DFT (r2SCAN) gives LaIrH6 in F-43m, No. 216 a cell volume per atom of 12 A^3/atom.
DFT (PBE) gives potassium hexafluoroiridate(IV) in P-3m1, No. 164 a cell volume per atom of 16 A^3/atom. As measured, K2IrF6 (P-3m1) has a volume of 15.00 Å³/atom (diffraction).
r2SCAN+rVV10 predicts that KAgFe2Te4 in P2, No. 3 has a cell volume per atom of 33 A^3/atom.
DFT (r2SCAN) gives TiV2B2C in Cmmm a cell volume per atom of 10 A^3/atom.
rev-vdW-DF2 gives CaBi2Te2S2 in Pnma a cell volume per atom of 29 A^3/atom.
r2SCAN+D4 predicts that Bi2Sb4Te7Se2 in P-3m1, No. 164 has a cell volume per atom of 32 A^3/atom.
DFT (r2SCAN) gives TiCoH4 in I41/amd, No. 141 a cell volume per atom of 6 A^3/atom.
DFT (PBE) predicts that K2B3H11 in Cm, No. 8 has a cell volume per atom of 12 A^3/atom.
r2SCAN+U predicts that LiCu9Fe10O20 in P2/m, No. 10 has a cell volume per atom of 11 A^3/atom.
DFT (r2SCAN) predicts that Ta2GaC in R3m, No. 160 has a cell volume per atom of 14 A^3/atom.
r2SCAN+rVV10 gives BiCuS2 in R-3m a cell volume per atom of 20 A^3/atom. Measurements on BiCuS2 (Pnma) find a volume of 21.81 Å³/atom (diffraction).
DFT (PBE) predicts that Cs3NaTe in Pm-3m, No. 221 has a cell volume per atom of 82 A^3/atom.